First-principles data

Cs5Ta2Nb3O10F10 (Cm) / DFT (r2SCAN) / atomic volume: 17.7 Å³/atom
monoclinic ScGaNb2O8 (P2) / DFT (r2SCAN) / enthalpy of formation: -2.95 eV atom⁻¹
triclinic MnFeO3 (P-1) / r2SCAN+U / mass per unit volume: 5.17 g/cm3 / E_compound − E_competing phases: 24 meV per atom [lab value: MnFeO3 (bixbyite, Ia-3): density 5.032 g/cm³ (X-ray)]
orthorhombic Fe14CoAl (Cmmm) / DFT-PBEsol / average phonon-limited current spin polarization: 58 % / largest phonon-limited transport spin polarisation along any direction: 65 % / absolute value of the average spin polarisation of the phonon-limited current: 58 % / phonon-limited resistivity along the most conductive direction at 300 K: 18.95 μΩ-cm
tetragonal KFe2P2 (I4/mmm) / DFT (r2SCAN) / largest local moment: 2.60 μ_B / volume magnetization μ0M: 0.00 T / energy of the lowest non-ferromagnetic order relative to the ferromagnetic state: -251 meV per magnetic atom
orthorhombic BAsO3 (Fdd2) / DFT (r2SCAN) / atomic volume: 13.2 Å³/atom
monoclinic Rb2KCd7TlIn3Sb13 (Cm) / r2SCAN+rVV10 / modulus of rigidity (G): 19 GPa / elastic modulus: 49 GPa
tetragonal InNb4O5F (P4/mmm) / DFT (r2SCAN) / rms electron velocity at the Fermi level: 4.32 10⁵ m/s
rhombohedral LaYZn2P2O2 (R3m), temperature: 300 / Boltzmann equation in PET-MAD, on a structure that the potential relaxed and DFT didn't / average phonon thermal conductivity at 300 K from Boltzmann transport with an ML potential: 6.54 W/m·K / lattice thermal conductivity along the most conductive direction at 300 K from the Boltzmann transport equation with a machine-learned potential: 8.00 W/m·K / smallest principal value of the MLIP-based BTE lattice thermal conductivity tensor at 300 K: 3.62 W/m·K / max/min LTC anisotropy at 300 K (MLIP-BTE): 2.21 / mean phonon thermal conductivity κph at 300 K for isotopically pure material (Boltzmann transport, machine-learned force field): 6.69 W/m·K / mean frequency-normalised phonon linewidth at 300 K from MLIP-based Boltzmann transport: 2.32 %
Sc5Ge3 (P63/mcm) / DFT (r2SCAN) / r2SCAN resistivity of a square wire of width 8 nm at 300 K, including any spin-orbit correction: 111.2 μΩ-cm / Drude momentum relaxation time of electrons at 300 K in r2SCAN, with any spin-orbit coupling correction included: 19.4 fs / electrical resistivity due to phonon scattering at 77 K in the Ziman approximation, using r2SCAN with any correction for spin-orbit interaction: 11.21 μΩ-cm / unscreened plasma frequency (r2SCAN, spin-orbit corrected where applicable): 1.71 eV / r2SCAN phonon-limited temperature coefficient of resistivity α at 300 K with any correction for spin-orbit coupling: 0.376 % per K / ρ_max/ρ_min over directions (r2SCAN, SOC-corrected where applicable): 1.03
trigonal RbNaNb2Se4 (P-3m1) / hybrid DFT (HSE06) / smallest HSE06 direct gap between the first and second conduction bands near the band edge (up to 5 eV): 0.03 eV / limited electron m*_DOS (HSE06): 3.79 m_0
rhombohedral Bi6IrO12 (0001) (R-3) / DFT (r2SCAN) (remark: perhaps lowered by a distortion) / surface energy γ: 0.40 J m⁻²
triclinic Cs2TlGe3F9 (P1) / DFT (r2SCAN) (remark: without LO-TO splitting) / highest-frequency Γ mode without LO–TO splitting: 567 cm⁻¹
rhombohedral CoCrO3 (R-3) / DFT (r2SCAN) / enthalpy of formation: -1.86 eV atom⁻¹
monoclinic CsCuPSe3 (P21/c) / DFT (r2SCAN) / enthalpy of formation: -0.65 eV atom⁻¹
In4AsP3 (I-42m), (102) surface / r2SCAN+rVV10 / surface energy γ: 0.81 J m⁻²
cubic trifluorosulfonium tetrafluoroborate (P23) / r2SCAN+rVV10 / calculated VBM–CBM gap: 6.16 eV
orthorhombic Mg2InSbTe2 (132) (Pmn21) / r2SCAN+rVV10 / surface energy γ: 0.50 J m⁻²
rhombohedral Ca4Ta3NbN8 (R-3m) / DFT (r2SCAN) / enthalpy of formation: -1.42 eV atom⁻¹
tetragonal Be4Sb2SiTe3 (I-4m2) / hybrid DFT (HSE06) / calculated smallest direct band-gap energy Eg,dir: 1.63 eV
orthorhombic In4Te2S (P21212) / r2SCAN+rVV10 / atomic volume: 29.8 Å³/atom
NdCrMnB6 (Imm2) / DFT (r2SCAN) / atomic volume: 9.4 Å³/atom
orthorhombic Cs3MoO4 (Pnma) / r2SCAN+U / atomic volume: 24.1 Å³/atom
tetragonal cadmium silicon arsenide (P-4m2) / hybrid DFT (HSE06) / calculated VBM–CBM gap: 0.31 eV [lab value: CdSiAs2 (I-42d): band gap 1.6 eV]
trigonal Mg2VO3 (P-3m1) / r2SCAN+U / bulk elastic modulus: 172 GPa
hexagonal tungsten diselenide (10-14) (P-6m2) / r2SCAN+rVV10 (remark: may be polar) / surface energy γ: 1.22 J m⁻²
rhombohedral W2B3 (R-3m) / r2SCAN+rVV10 / modulus of rigidity (G): 232 GPa / elastic modulus: 560 GPa
hexagonal ordered HfSe0.25S0.75 (P-6m2) / DFT (r2SCAN) / modulus of rigidity (G): 95 GPa / elastic modulus: 237 GPa
AgGa3As2S2 (P-4m2), bands: hse06, direction: fastest, kelvin: 300, field: 100, length: 50 / ensemble Monte Carlo (on r2SCAN's valleys corrected by HSE06) / electron peak velocity v_peak: 1.94 10⁷ cm/s / E-field to attain 90% of max. electron velocity: 13 kV/cm / field Ep at the maximum of the electron velocity-field characteristic: 17 kV/cm / drop in electron drift velocity from its peak to its value at twice the peak field: 29 % / drift velocity of electrons in an electric field of 100 kV/cm: 0.84 10⁷ cm/s / average carrier energy for electrons under a 100 kV/cm applied field: 0.646 eV
tetragonal Sr3YO4 (I4/mmm) / DFT (r2SCAN) / enthalpy of formation: -2.94 eV atom⁻¹
orthorhombic Zn2BeSe3 (Imm2) / r2SCAN+rVV10 / bulk elastic modulus: 72 GPa
Li2BeSiO4 (P21/c), (031) surface / DFT (r2SCAN) / surface energy γ: 0.86 J m⁻²